First-principles data

We ran DFT (PBE) on Hf2TiNbN4 (Imma) (Imma order with 62% unlike pairs) and found that its cell volume per atom is 11.0 Å³/atom.

We ran TPSS on CrFe3O6 (R3) and found that its magnetic moment per atom is 0.20 μB/atom.

We ran DFT (LDA) on Na2H2OS (Pm) (uniaxial strain ε = +1.6% along [001]) and found that its longest O bond length in the first coordination shell is 0.979 Å and its avg. transverse strain ε_T is -0.557 %.

We ran DFT (PBE) on Sc3InAl2N6 (Cm) (under biaxial strain of +0.75% in the (001) plane) (remark: doubtful) and found that its m_h* (harmonic average over directions) is 0.630 m_e.

We ran DFT (PBE) on MnFe2CoNi8 (Pmmm) and found that its magnetic moment per atom is 1.26 μB/atom.

We ran HSE06@PBE on Hf2ZrGeSi2N8 (C2) and found that its theoretical E_gap is 2.97 eV.

We ran r2SCAN+rVV10 on WNbS4 (P-6m2) and found that its electronic density of states near the Fermi level (within about 0.2 eV) is 0.420 states/eV per atom.

As measured, Ni3Se2 (R32) has a volume of 15.21 Å³/atom (diffraction). We ran DFT (PBEsol) on rhombohedral trinickel diselenide (R32) and found that its cell volume per atom is 14.5 Å³/atom.

When PtAgCuAl (Pmmm) (at p = 9 GPa) is calculated with DFT (PBEsol), the cell volume per atom is 13.5 Å³/atom.

When ordered Si0.5Ge0.5C7 (Imm2) (biaxially strained by +3% in the (001) plane, cell otherwise fixed) is calculated with PET-OMAD-S (machine-learned potential), the strain energy per atom is 29.56 meV/atom and the mean in-plane stress (negative in compression) is 21.35 GPa.

We ran HSE06@PBE on ordered Mg0.5Zn0.5S (Cm) and found that its theoretical min. direct gap is 3.928 eV.

When Sn5SiGe6 (P31m) (-1% biaxial strain in the (0001) plane) is calculated with DFT (PBE), the lattice parameter a is 7.387 Å, the c lattice constant is 7.107 Å, the theoretical density is 5.227 g/cm^3, the average nearest-neighbor distance is 2.563 Å, the shortest bond length from Sn to its first coordination sphere is 2.641 Å and the longest Sn bond length in the first coordination shell is 2.698 Å.

When InGaSe2 (P-3m1) (-2.4% biaxial strain in the (0001) plane) is calculated with PET-OMAD-S+D3(BJ) (machine-learned potential), the strain energy per atom is 9.543 meV/atom and the mean in-plane stress (negative in compression) is -2.648 GPa.

We ran vdW-DF-cx on Y2ZrN2S2 (P-6m2) and found that its theoretical min. direct gap is 0.829 eV.

We ran DFT (LDA) on LiInPCl (R3m) (at 2 GPa) and found that its theoretical E_gap is 0.59 eV.

We ran hybrid DFT (HSE06) on a freestanding sheet of CrFeBr6 and found that its E_vac − E_CBM is 5.07 eV.

When TaWO4 (Cmmm) (at p = 5 GPa) is calculated with optB86b-vdW+U, the electronic density of states near the Fermi level (within about 0.2 eV) is 0.471 states/eV per atom.

When TiMoN2 (P-6m2) is calculated with vdW-DF-C09, the electronic density of states near the Fermi level (within about 0.2 eV) is 0.345 states/eV per atom and the mean Fermi velocity ⟨v_F⟩ is 2.088 10⁵ m/s.

When B2 IrAl (uniaxial strain ε = -3% along [111]) is calculated with DFT (LDA) (remark: without LO-TO splitting), the highest-frequency Γ mode without LO–TO splitting is 351 1/cm.

We ran DFT (PBEsol) on Hg5S4Se (I-4m2) and found that its cell volume per atom is 26.1 Å³/atom.

Experiment gives InS (Pnnm) a volume of 23.29 Å³/atom (diffraction). When indium monosulfide (Pnnm) is calculated with DFT (PBE), the cell volume per atom is 26.1 Å³/atom.

We ran DFT (PBEsol) on Sc2GaN3 (Cm) and found that its m_h* (harmonic average over directions) is 0.457 m_e.

We ran DFT (PBE) on LaYS3 (P3m1) (+3.6% uniaxial strain along [0001], other dimensions held) and found that its strain energy per atom is 6.158 meV/atom and its σ_uniaxial (tensile > 0) is 2.189 GPa.

When ordered Hf0.5Ti0.5N (Pmmn) is calculated with DFT (PBE), the longest Hf bond length in the first coordination shell is 2.238 Å.

We ran DFT (r2SCAN) on Ti3Cu (Pm-3n) (in the unit cell of Ti3Au) (remark: doubtful: the average over energy may be far from the value at the Fermi level itself, and can even change the other way) and found that its electronic density of states near the Fermi level (within about 0.2 eV) is 1.211 states/eV per atom.

Experimentally, Pt3Ga (P4/mbm) has a volume of 14.76 Å³/atom (diffraction). When L12 Pt3Ga is calculated with DFT (PBE), the cell volume per atom is 15.4 Å³/atom.

We ran DFT (r2SCAN) on TiVMoN3 (P3m1) (at p = 4.5 GPa) and found that its electronic density of states near the Fermi level (within about 0.2 eV) is 0.488 states/eV per atom.

When RuAl (Pm-3m) is measured, the Poisson's ratio is 0.28 (polycrystal, experimental column of Table 8). We ran DFT (PBE) on B2 ruthenium aluminide and found that its elastic stiffness coefficient c44 is 125.9 GPa, its ν (Hill average) is 0.279, its longitudinal acoustic velocity (polycrystalline average) is 6.654 km s⁻¹, its transverse elastic wave velocity in the polycrystal is 3.687 km s⁻¹ and its θ_D from elastic constants is 513.0 K.

We ran EAM (force field) on L11 NiCu (under biaxial strain of -3.6% in the (0001) plane) and found that its strain energy per atom is 36.51 meV/atom and its mean in-plane stress (negative in compression) is -15.59 GPa.

We ran AM05 on HfTa2Nb2Si5 (R3m) and found that its electronic density of states near the Fermi level (within about 0.2 eV) is 0.529 states/eV per atom.

When Ag5Ge2 (R-3m) is calculated with MACE-MPA-0 (machine-learned potential), the ΔH_f is 0.13 eV/atom.

We ran DFT (PBE) on ordered Zr0.5Ti0.5Mo0.5W0.5O4 (Pm) (remark: doubtful: it includes the strain energy of another functional's geometry) and found that its ΔH_f is -2.42 eV/atom.